First-principles data

roquesite (CuInS2), tantalum incorporated on the indium sublattice (Ta_In), substitution level 1/8; SOGGA11-X (remark: doubtful); calculated widest gap near the Fermi level: 2.013 eV [measured: undoped CuInS2 (chalcopyrite, I-42d): band gap = 1.6 eV (single crystal, optical absorption)]
tetragonal ordered Cs0.75Rb0.25Br (I4/mmm), neutral native rubidium interstitial (Rb_i), 32 atoms/cell; HSE06; calculated widest gap near the Fermi level: 5.170 eV; calculated gap between filled and empty levels: 0.000 eV